{"formula": "Al2Ga2Re3Si4Tc", "sg": "P4mm", "xc": "HSE06", "calculated least direct gap [eV]": 1.13, "calculated band gap with spin-orbit coupling [eV]": 0.74}
{"formula": "AgFeSe2", "sg": "Ibam", "xc": "HSE06", "calculated least direct gap [eV]": 1.96, "calculated band gap with spin-orbit coupling [eV]": 1.75, "experimental value": "AgFeSe2 (phase not stated): band gap 0.23 eV"}
{"formula": "Al2MgO24Si10", "sg": "P1", "xc": "HSE06", "calculated least direct gap [eV]": 6.28}
{"formula": "antiferrodistortive O3SrTi", "xc": "HSE06", "calculated least direct gap [eV]": 3.39, "experimental value": "band gap 3.26 eV (perovskite, single crystal, 3 K, optical absorption)"}
{"formula": "GeSbTe", "sg": "P3m1", "xc": "HSE06", "calculated least direct gap [eV]": 0.64}
{"formula": "N14O8Si15", "sg": "Cc", "xc": "HSE06", "calculated least direct gap [eV]": 5.85}
{"formula": "P15S2", "sg": "P21/c", "xc": "HSE06", "calculated least direct gap [eV]": 1.36}
{"formula": "Ba2Ca2CsH5S6Sr4", "sg": "I4/mmm", "xc": "r2SCAN", "calculated least direct gap [eV]": 2.94}